Cs2Cu2Mo3O12 [P2_12_12_1, orthorhombic] by r²SCAN+U -> calculated least direct gap 2.50 eV
InGa3Sb4 [P-43m] by HSE -> calculated least direct gap 0.44 eV; vs experiment: Ga0.75In0.25Sb (alloy, F-43m): band gap = 0.5 eV (polycrystal, 300 K, electrical and optical)
SrCaTa2Nb2O12 [P21] by r²SCANh -> calculated least direct gap 4.55 eV, calculated band gap with spin-orbit coupling 4.54 eV, density 6.28 g/cm³, energy above competing phases 9 meV/atom
NaFeS2 [Pna2_1, orthorhombic] by HSE -> calculated least direct gap 2.55 eV
NaCu3Ti2O6 [C2/m] by r²SCAN+U -> calculated least direct gap 2.04 eV
PtSnO4 [I4/m, tetragonal] by HSE -> calculated least direct gap 3.32 eV
TaV2O6(PO4) [P4/n, tetragonal] by r²SCAN+U -> calculated least direct gap 1.57 eV
PbLuBi3Si3O13 [P63] by HSE -> calculated least direct gap 5.10 eV
Ba4SrO5 [I4/m] by HSE -> calculated least direct gap 3.49 eV
beryllium selenide [P6_3/mmc, hexagonal] by HSE -> calculated least direct gap 3.26 eV, density 5.00 g/cm³, energy above competing phases 545 meV/atom; vs experiment: BeSe (sphalerite, F-43m): density = 4.315 g/cm³; BeSe (zincblende, F-43m): smallest direct gap = 5.5 eV (direct gap at zone centre)
HgAs2 [Pna2_1, orthorhombic] by HSE -> calculated least direct gap 0.96 eV
NaSr2LuSi2O8 [P2_1/c, monoclinic] by r²SCAN -> calculated least direct gap 5.12 eV
Li3Zr3TiNi4In3Pb [Cm, monoclinic] by HSE -> calculated least direct gap 0.67 eV, density 7.76 g/cm³, energy above competing phases 45 meV/atom
m-zirconium oxide by r²SCAN -> calculated least direct gap 4.20 eV; vs experiment: smallest direct gap = 5.3 eV (monoclinic, electron energy loss spectroscopy)
ZnThN2 [Pnma, orthorhombic] by HSE -> calculated least direct gap 3.18 eV, density 8.94 g/cm³, energy above competing phases -37 meV/atom
Al4Zr3O12 [P4/nbm, tetragonal] by HSE -> calculated least direct gap 5.17 eV, calculated band gap with spin-orbit coupling 5.17 eV
Ca3YGe2SbTeO14 [Pmna, orthorhombic] by HSE -> calculated least direct gap 4.26 eV, density 5.31 g/cm³, energy above competing phases 14 meV/atom
La2InN3 [C2/c, monoclinic] by r²SCANh -> calculated least direct gap 2.67 eV, calculated band gap with spin-orbit coupling 2.67 eV, density 6.95 g/cm³, energy above competing phases 44 meV/atom
MgSi10C10 [R3m, rhombohedral] by HSE -> calculated least direct gap 3.53 eV, density 3.20 g/cm³, energy above competing phases 27 meV/atom
galena (lead sulphide) [Fm-3m, cubic] by HSE -> calculated least direct gap 0.81 eV; vs experiment: smallest direct gap = 0.41 eV (rocksalt, 300 K)
SrMgO2 [Pnma, orthorhombic] by r²SCAN -> calculated least direct gap 4.38 eV
Ca2BiVO6 [Cmc2_1, orthorhombic] by HSE -> calculated least direct gap 4.21 eV
Rb2ZnAlAs2Br [Cmme, orthorhombic] by HSE -> calculated least direct gap 1.54 eV
As2O2S [Pc, monoclinic] by HSE -> calculated least direct gap 3.33 eV